DFT results

TaWC2 (space group R-3m), +3.38% shear strain between [11-20] and [0001] by LDA => density of states within about 0.2 eV of the Fermi level 0.376 states/eV per atom, mean Fermi velocity 7.437 10⁵ m/s, energy relative to the unstrained cell 10.51 meV/atom, shear stress 9.538 GPa
O3-NaVS2 by LDA (remark: not the ground state) => density of states within about 0.2 eV of the Fermi level 1.116 states/eV per atom, mean Fermi velocity 0.953 10⁵ m/s, spin polarisation near the Fermi level 85.96 %, largest spin moment on one atom 1.692 μB
Ba3SrNb2O9 (space group P63/mmc) by WC (remark: doubtful) => mean electron effective mass 1.59 electron masses
FeNbAs2Cl2 (space group P-6m2), spins alternating (10-10) planes by PBE+D3(BJ) => density of states within about 0.4 eV of the Fermi level 0.497 states/eV per atom, largest spin moment on one atom 1.254 μB, energy relative to the ferromagnetic start -24.72 meV per Fe atom
SnSiO4 (space group P21), -0.5% biaxial strain in the (010) plane by PBE0@PBE => calculated smallest direct gap 5.142 eV
Ca2TiSnO6 (space group Pmm2) by rigid-ion Morse (force field) (remark: doubtful: the cell is unstable against strain in DFT) => shear modulus (Hill average) 99.29 GPa, Young's modulus (Hill average) 248.5 GPa, Poisson's ratio (Hill average) 0.251, longitudinal speed of sound in a polycrystal 8.002 km/s, transverse speed of sound in a polycrystal 4.611 km/s, elastic Debye temperature 662.4 K
rock-salt barium monoselenide, biaxially strained by +2.4% in the (001) plane, cell otherwise fixed by HSE06 => calculated band gap 2.97 eV [expt.: unstrained BaSe (Fm-3m): band gap 3.6 eV]
AlBAs2 (space group R3m), constrained to the GaBAs2 lattice by HSE06 => calculated band gap 1.23 eV
TiSiP2I2 (space group Pm), 0.5 GPa by r2SCAN+D3(BJ) => volume 25.6 Å³ per atom
IrAl3Cu2 (space group P4mm), at 1.5 GPa by PBE => calculated band gap 0.00 eV
WMo2Si6 (space group C222), +2% uniaxial deformation along [100] by HSE06 (remark: doubtful: the step to a band edge, which was taken from another method's bands, may not hold here) => calculated band gap 0.40 eV
In5Bi (space group R-3m) by PET-OMat-S (machine-learned potential) (remark: doubtful: it relaxed to a cell whose proportions differ from the given one's by over 8%) => formation energy 0.04 eV per atom